Computed values

crystal  space group  system  method  remark  highest zone-center phonon frequency [cm⁻¹]  lab value
beta-TeO3  -  +0.8% (10-10) biaxial strain  PBEsol  without LO-TO splitting  778  -
hexagonal LaFBr2  P6_3/mmc, hexagonal  uniaxial strain ε = -0.75% along [11-20]  HSE06+D3  without LO-TO splitting  310  -
trigonal Hf4ZrS9Te  P3m1, trigonal  -  r2SCAN+D3(BJ)  without LO-TO splitting  351  -
A15 Nb3Rh  -  uniaxial strain ε = -0.5% along [110]  HSE06  without LO-TO splitting  328  -
tetragonal V2AuCu  P4mm, tetragonal  -  PET-MAD-S 1.6 (machine-learned potential)  without LO-TO splitting  311  -
rhombohedral Ni5Pd  R32, rhombohedral  -  EAM (force field)  without LO-TO splitting  285  -
trigonal Ca3Bi2  P-3m1, trigonal  -  SevenNet-0 (machine-learned potential)  without LO-TO splitting  139  -
Rb2VI3F  Immm  -  HSE06  without LO-TO splitting  278  -
InTaO4  Cmmm  on the lattice of GaTaO4  MACE-MPA-0 (machine-learned potential)  without LO-TO splitting  912  unstrained InTaO4 (P2/c): highest zone-centre phonon 829 cm⁻¹ (powder, Raman scattering)
Nb5Ag  P4/mmm  on the lattice of Nb5Cu  PET-OMat-S (machine-learned potential)  without LO-TO splitting  238  -
trigonal CaLaPt2As2  P-3m1, trigonal  -  HSE06  without LO-TO splitting  217  -
cubic Ca6ZrO8  Fm-3m, cubic  -  PET-OMat-S (machine-learned potential)  without LO-TO splitting  578  -